Q: What does HSE06@PBE give for SnSi5Ge6 (Pm, monoclinic)?
A: The computed widest DOS gap near the Fermi level EF is 0.858 eV and the computed E_LUMO − E_HOMO is 0.858 eV.

Q: What does DFT (PBEsol) give for the (110) surface of NiO (Fm-3m) (4.4 Å film) (remark: not the ground state)?
A: The surface energy per unit area is 1.04 J m-2.

Task: estimate the DFT (PBE) result for TiC2O6 (C222, orthorhombic).
Answer: directionally averaged hole effective mass (harmonic mean) 2.242 mₑ

Task: estimate the r2SCAN meta-GGA result for neutral In on the Al site in In3AlP4 (P-43m, cubic) (32-atom simulation cell).
Answer: computed widest DOS gap near the Fermi level EF 1.598 eV and computed E_LUMO − E_HOMO 1.598 eV
When In3AlP4 (alloy, P63mc) is measured, the band gap is 2.05 eV (nanostructure, 300 K, cathodoluminescence).

Task: estimate the PET-OMat-S (machine-learned potential) result for the (010) surface plane of In4P2AsSb (Cm, monoclinic) (6.4 Å thin film).
Answer: surface energy per unit area 0.46 J m-2

Q: What does HSE03 give for the (11-20) surface of GeSi2 (P3m1) (3.9 Å film, hydrogen-capped)?
A: The computed smallest direct gap is 2.680 eV.

Task: estimate the MACE-MPA-0 (machine-learned potential) result for Ge5STe4 (Cm).
Answer: formation energy from the elements -0.12 eV/atom

Task: estimate the PET-OMat-S (machine-learned potential) result for a neutral N-site vacancy (next to 6 W) in MoW2N3 (P-6m2, hexagonal) (24 atoms per supercell, pure elements as reference).
Answer: energy of formation 0.42 eV